First-principles data

1. monoclinic Na₅LiCl₄Br₂ [C2]: HSE06@PBE computed energy band gap 5.80 eV
2. L21 CuAuZn₂: RPBE computed energy band gap 0.00 eV
3. rhombohedral Cs₂O [R3̄m]: PBE0@PBE computed energy band gap 2.50 eV [measured: band gap 2.0 eV (approximate)]
4. trigonal ordered ZnS₀.₅Te₀.₅ (112̄0) surface [P3m1], 4.0 Å thick film: HSE06 computed energy band gap 3.91 eV [measured: bulk ZnS0.5Te0.5 (alloy): band gap 2.36 eV]
5. layered hexagonal AlN (101̄0) surface, 8.6 Å thick film: PBE+D3(BJ) computed energy band gap 1.77 eV [measured: bulk AlN (phase not stated): band gap 6.2 eV (extrapolated to 0 K, Varshni fit)]
6. orthorhombic MoGeSi (001) surface [Cmcm], 11.6 Å thick film: WC computed energy band gap 0.00 eV
7. monoclinic AlTaTe₄ [P2/m], atomically thin sheet, 1 ML: LDA computed energy band gap 0.00 eV
8. tetragonal LiAlSi [P4/nmm]: r²SCAN+D3(BJ) computed energy band gap 0.00 eV
9. cubic BaCaSn₂O₆ [Fm3̄m]: PBEsol computed energy band gap 1.21 eV
10. tetragonal ordered Hf₀.₅Ti₀.₅O₂ [I4₁/a]: HSE06 computed energy band gap 4.86 eV [measured: Hf0.5Ti0.5O2 (orthorhombic, Pbcn): optical gap 3.42 eV (film, as deposited, indirect allowed transition, XPS Hf:Ti 0.48:0.52, optical absorption)]
11. scheelite-type BaMoO4 [I41/a]: PBE0@PBE computed energy band gap 6.55 eV [measured: optical gap 4.3 eV (scheelite, powder, solid-state synthesis at 900 C, crystallite size 154 nm, UV-Vis absorption)]
12. orthorhombic AuCuSn₂ (010) surface [Imm2], 10.7 Å thick film: r2SCAN computed energy band gap 0.00 eV
13. rhombohedral GeSb₂Te₄ [R3m], atomically thin sheet, 1 ML: LDA computed energy band gap 0.39 eV
14. WSeTe [R3m]: PBE+D3(BJ) computed energy band gap 0.74 eV
15. monoclinic Ga₃As₂Sb (100) surface [C2], 12.4 Å thick film: HSE06@PBE computed energy band gap 1.26 eV
16. TaNbC2 [R-3m]: PBE computed energy band gap 0.00 eV
17. Y3GaSc6N10 [Pm]: TPSS computed energy band gap 0.32 eV
18. tetragonal ordered Mo₀.₅W₀.₅Si₂ (100) surface [P4/nmm], 6.4 Å thick film: PBE computed energy band gap 0.00 eV
19. In3P2Sb [Imm2]: RPBE+D3 (remark: doubtful: the gap is so narrow that the bands may be crossed or inverted) computed energy band gap 0.13 eV
20. epsilon-Ag3Sn [Pmmn], (100) surface, 7.1 Å film: r2SCAN computed energy band gap 0.00 eV [measured: bulk Ag3Sn (Pmmn): band gap 0 eV (a metal, no gap)]
21. monoclinic CaC₂-II: PBEsol computed energy band gap 1.73 eV
22. tetragonal K₂AlF₅ [P4/mmm]: HSE06@PBE computed energy band gap 8.73 eV
23. rutile HfO₂: PBEsol0 computed energy band gap 6.37 eV [measured: HfO2 (phase not stated): band gap 5.65 eV (300 K)]
24. monoclinic ordered InSe₀.₅S₀.₅ [Cm], atomically thin sheet, 2-layer-thick film: HSE06@PBE computed energy band gap 1.83 eV
25. rhombohedral ordered Ga₀.₂₅In₀.₇₅As (112̄0) surface [R3m], 4.3 Å thick film: HSE06+D3(BJ)-ATM computed energy band gap 2.12 eV [measured: bulk Ga0.25In0.75As (alloy, F-43m): band gap 0.57 eV (12 K, band-to-band photoluminescence peak)]
26. monoclinic ordered In₀.₅Ga₀.₅As [Cm]: HSE06 computed energy band gap 0.59 eV [measured: In0.5Ga0.5As (alloy, F-43m): band gap 0.72 eV (polycrystal, 300 K, direct, n = 5e16 to 2.5e18 cm-3, photoconductivity)]
27. In6PAs5 [Pm]: PBEsol computed energy band gap 0.00 eV
28. MoAs [I41md], (110) surface, 5.9 Å film: PBEsol computed energy band gap 0.00 eV
29. ordered Zr₀.₇₅Ti₀.₂₅S₂, atomically thin sheet: HSE06 computed energy band gap 1.64 eV
30. trigonal Mg₃SSe₂ (112̄0) surface [P3m1], 8.3 Å thick film: PBE computed energy band gap 2.84 eV
31. trigonal Ga₃AsSb₂ [P3m1]: r²SCAN+D4 computed energy band gap 0.00 eV
32. In3AlGa2P3As3 [Cm], (010) surface, 18.3 Å film: HSE06@PBE computed energy band gap 1.42 eV